AlInCdTe4 [I-4, #82], cell parameters taken from ZnInAlTe4
functional: HISS+SOC
remark: without LO-TO splitting
highest Γ-point phonon frequency: 334 cm-1

Tl2VF4 [I4/mmm, #139], (001) in-plane biaxial strain of +2.4%
functional: DFT-r2SCAN
remark: without LO-TO splitting
highest Γ-point phonon frequency: 396 cm-1

PtNb2S4Se2 [P3m1, #156]
functional: rVV10
incompressibility: 45 GPa

Nb2VSi2 [P4/mbm]
functional: DFT-PBEsol
incompressibility: 205 GPa

Hf3Zn2Sn [P4/mmm]
functional: DFT-r2SCAN
density of states within about 0.2 eV of the Fermi energy: 0.627 states/eV per atom
direction-averaged Drude plasma frequency: 4.073 eV
Drude plasma frequency for light polarized in the basal plane: 4.602 eV
Drude plasma frequency for light polarized along c: 2.721 eV
mean ρ0 × λ over crystal directions: 14.95 10⁻¹⁶ Ω m²
resistivity–mean free path product in the basal plane: 11.68 10⁻¹⁶ Ω m²

LaGe2TaO8 [I-4m2, #119]
functional: DFT-PBEsol
remark: doubtful
reciprocal of the direction-averaged inverse hole effective mass: 0.837 mₑ

ordered YAl0.5In0.5O3 [P21/c, #14], cell parameters taken from Sc2AlInO6
functional: DFT-PBEsol
static εr: 15.3

V2Mo4C3 [P31m, #157]
functional: DFT-HSE06
minimum optical phonon frequency ω_min at the Γ point (imaginary modes negative): 188.8 cm-1

delafossite PdCoO2 [R-3m]
functional: SevenNet-l3i5 (machine-learned potential)
average volume per atom: 11.5 A^3/atom

ScAgGeO4 [I-4, #82]
functional: DFT-PBEsol
average volume per atom: 16.1 A^3/atom

Rb2K2Sr3CaBi4 [Fmm2]
functional: vdW-DF-cx
remark: doubtful: it includes the strain energy of another functional's geometry
ΔEf: -0.71 eV per atom

ordered AlP0.8As0.2 [I-4, #82]
functional: DFT-r2SCAN
remark: doubtful
CBM effective mass: 0.32 mₑ

Li3SbS4 [I-42m, #121]
functional: DFT-PBEsol
ΔEf: -0.85 eV per atom

Sn6AuNi5 [R-3, #148], at p = 12 GPa
functional: DFT-r2SCAN
remark: without LO-TO splitting
highest Γ-point phonon frequency: 298 cm-1

Ni2CuSi [P4/mmm, #123]
functional: r2SCAN-L
density of states within about 0.4 eV of the Fermi energy: 0.504 states/eV per atom

ZnS [P42/mnm, #136]
functional: DFT-r2SCAN
average volume per atom: 20.6 A^3/atom
observed: ZnS (4-layer polytype, P63mc): volume 19.81 Å³/atom (diffraction)